Calculated properties

Experiment gives Ga2Au (Fm-3m) a = 6.075 Å (fluorite type). LAK predicts that fluorite-type Ga2Au has a cell length a of 6.216 Å.
Experimentally, Li2CO3 (C2/c) has a = 8.361, b = 4.977, c = 6.196 Å (298 K, neutron powder diffraction, on the paper's own axes). HSE06+D3 predicts that zabuyelite (Li2CO3) (space group C2/c) has a cell length a of 8.269 Å, a length of lattice vector b of 4.926 Å, a c-axis lattice parameter of 6.056 Å and a β of 114.83 °.
Experimentally, Ni3S2 (R32) has a = 5.73 Å (α (low temperature, hR5)). r²SCAN+D4 gives heazlewoodite (Ni3S2) a cell length a of 5.658 Å and a c-axis lattice parameter of 7.038 Å.
Experimentally, CuLaO2 (R-3m) has a = 3.833, c = 17.092 Å (delafossite). DFT-PBEsol gives delafossite CuLaO2 a cell length a of 3.824 Å and a c-axis lattice parameter of 16.756 Å.
Experimentally, Se (P3221) has a = 4.366, c = 4.959 Å (grey hexagonal). DFT-PBE predicts that trigonal Se (space group #154) has a cell length a of 4.530 Å and a c-axis lattice parameter of 5.042 Å.
When BaPd2As2 (I4/mmm) is measured, a = 4.489, c = 10.322 Å (ThCr2Si2-type tetragonal, single crystal, 300 K, powder X-ray diffraction). DFT (LDA) gives ThCr2Si2-type BaPd2As2 (space group I4/mmm) a cell length a of 4.409 Å and a c-axis lattice parameter of 10.290 Å.
In experiments on InI (Cmcm), a = 4.763, b = 12.781, c = 4.909 Å (diffraction, on the paper's own axes). MS2 predicts that InI (space group Cmcm) has a cell length a of 4.801 Å, a length of lattice vector b of 12.613 Å and a c-axis lattice parameter of 4.761 Å.
Experiment gives MoBr3 (Pmmn) a = 6.077, b = 11.442, c = 6.605 Å (298 K, diffraction, on the paper's own axes). DFT (LDA) gives MoBr3 (space group #59) a cell length a of 5.540 Å, a length of lattice vector b of 11.293 Å and a c-axis lattice parameter of 6.569 Å.
When Lu2O3 (Ia-3) is measured, a = 10.39 Å (D5_3 (bixbyite type), diffraction). r²SCAN0 gives Lu2O3 (space group #206) a cell length a of 10.349 Å.
In the lab, BaSe (Fm-3m) shows a = 6.633 Å (cubic). DFT-PBE gives NaCl-type BaSe a cell length a of 6.658 Å.
Experiment gives GaP (F-43m) a = 5.45 Å (zincblende, table headed low temperature). OFR2 gives zinc-blende GaP (space group #216) a cell length a of 5.439 Å.
When Y (P63/mmc) is measured, a = 3.648 Å (α, powder, minor phase in V-Ti-Cr-Fe alloy, XRD Rietveld refinement). vdW-DF3-opt2 gives hcp Y a cell length a of 3.612 Å and a c-axis lattice parameter of 5.605 Å.
Experimentally, CrB2 (P6/mmm) has a = 2.973 Å (hexagonal). optB86b-vdW predicts that AlB2-type CrB2 has a cell length a of 2.950 Å and a c-axis lattice parameter of 3.039 Å.
In the lab, Zn3As2 (P42/nmc) shows a = 8.32, c = 11.76 Å (Zn3P2 type). DFT-PBEsol predicts that Zn3As2 (space group #137) has a cell length a of 8.280 Å and a c-axis lattice parameter of 11.634 Å.
Experiment gives CsGdZnTe3 (Cmcm) a = 4.416, b = 16.715, c = 11.699 Å (153 K, diffraction, on the paper's own axes). RPBE predicts that CsGdZnTe3 (space group Cmcm) has a cell length a of 4.555 Å, a length of lattice vector b of 17.919 Å and a c-axis lattice parameter of 12.053 Å.
Measurements on VTbO4 (I41/amd) find a = 7.177, c = 6.329 Å (diffraction). BEEF-vdW predicts that VTbO4 (space group #141) has a cell length a of 7.251 Å and a c-axis lattice parameter of 6.361 Å.